formula  space group  case  method  result  experiment
Cu7InO4  C2/m  -  r2SCAN  cell volume per atom 14.1 Å³/atom  -
Ni2HfTiO6  R3  -0.8% biaxial strain in the (0001) plane  PET-OMat-S (machine-learned potential)  E_strain 1.672 meV/atom; mean in-plane normal stress in the tension-positive convention -3.044 GPa  -
hexagonal pentatantalum trisilicide  -  biaxial ε∥ = -1%, (0001) plane  PET-OMAD-S (machine-learned potential)  E_strain 4.522 meV/atom; mean in-plane normal stress in the tension-positive convention -4.649 GPa  -
Re2W2S7Se  Pm  -  LDA  calculated bandgap energy 0.00 eV  -
VTa3Se10  P-4  -  PBEsol  cell volume per atom 25.3 Å³/atom  -
ZrPbS3  Pnma  biaxial ε∥ = -1.2%, (010) plane  PBE  longest S bond length in the first coordination shell 2.918 angstrom; strain perpendicular to the (010) plane 0.361 %  -
rock-salt CsCl  Fm-3m  -1% uniaxial strain along [111]  PBEsol  low-frequency dielectric constant 6.0  unstrained CsCl (Pm-3m): static permittivity = 7.2
TiHfLaNaO6  F-43m  -  LAK  formation enthalpy -3.47 eV/atom  -
Co3Ni3W2  Amm2  -  PET-OMat-S (machine-learned potential)  formation enthalpy -0.07 eV/atom  -
Cd2Zn2SeTe3  C2  -  PET-OMAD-S+D3(BJ) (machine-learned potential)  lowest Γ-point phonon frequency excluding acoustic modes (imaginary reported as negative) 37.50 cm-1  -
LuGa2AlS6  R3  -  PBEsol  hole effective mass mh* harmonically averaged over directions 0.894 m_0  -
GdLiSe2  R-3m  -  PBEsol  cell length a 4.055 angstrom; c 19.10 angstrom; crystal density 5.899 g/cm³; mean distance to the closest neighbouring atom 2.819 angstrom  -
TiNbSi4  Amm2  constrained to the HfTiSi4 lattice  PBEsol  density of states within about 0.2 eV of the Fermi energy 0.460 states/eV per atom  -
FeCs6Ge2O8  P-1  -  PBE+U  maximum atom-resolved spin moment 3.720 Bohr magnetons  -
SnSSe  -  nanosheet  HSE06@PBE  calculated bandgap energy 1.51 eV  -
L12 GaFe3  Pm-3m  ferromagnetic order  vdW-DF2  density of states within about 0.4 eV of the Fermi energy 0.545 states/eV per atom; spin polarisation near the Fermi level -35.47 %; maximum atom-resolved spin moment 2.334 Bohr magnetons  GaFe3 (Fm-3m): ordered moment = 1.5 μB (for Fe, 298 K, site A)